DFT results

LiZn4PBi2 in P4/mmm by MACE-MPA-0 (machine-learned potential) → E_form 0.01 eV atom⁻¹
In2GaAlO6 in No. 8 by LDA → calculated lowest direct band-gap energy E_dir 1.912 eV
ZrCd2 in I4/mmm, +3% biaxial strain in the (001) plane by GGA-PBEsol → mean density of states in a window of roughly ±0.2 eV centred on E_F 0.701 states/eV per atom, avg. Fermi velocity v_F 4.887 10⁵ m/s, E(ε) − E(0) 10.74 meV/atom, direction-averaged in-plane stress σ_ip (positive for tension) 2.908 GPa
AlN by GGA-PBEsol → calculated band gap 4.11 eV; vs measured: band gap 6.1 eV
InGaAlAs3 in No. 156 by HSE06@PBE → calculated lowest direct band-gap energy E_dir 0.886 eV
WMoSe4, atomically thin sheet, uniaxial strain of +1.5% in the sheet plane, transverse to the shortest primitive vector by Stillinger-Weber (force field) (remark: without LO-TO splitting) → highest-frequency Γ mode without LO–TO splitting 392 cm⁻¹
Cd2HgZnSe4 in No. 8, -2% biaxial strain parallel to (001) by GGA-PBE → E(ε) − E(0) 4.262 meV/atom, direction-averaged in-plane stress σ_ip (positive for tension) -1.226 GPa
wurtzite CdTe in No. 186 by HSE06 → calculated lowest direct band-gap energy E_dir 1.205 eV; vs measured: CdTe (wurtzite, P63mc): band gap 1.53 eV (nanostructure, micro-photoluminescence)
Bi2OSeCl2 in No. 115, in the Bi2OSCl2 lattice by SevenNet-l3i5 (machine-learned potential) → lowest optical phonon frequency at Γ (imaginary shown as negative) -95.52 cm⁻¹
Pb2AlTaO6 in No. 123 by GGA-PBE → calculated band gap 1.48 eV
TiPt in Pmma, on the lattice of TiAu by LAK → mean density of states in a window of roughly ±0.2 eV centred on E_F 1.043 states/eV per atom, avg. Fermi velocity v_F 2.702 10⁵ m/s
Ti3CN2 in No. 164, +3% shear deformation between [0001] and [11-20] by GGA-PBE → average nearest-neighbor distance ⟨d_NN⟩ 2.105 Å, distance from carbon to the closest atom in its first coordination shell 2.114 Å, longest C–X distance (X = first-shell neighbor) 2.151 Å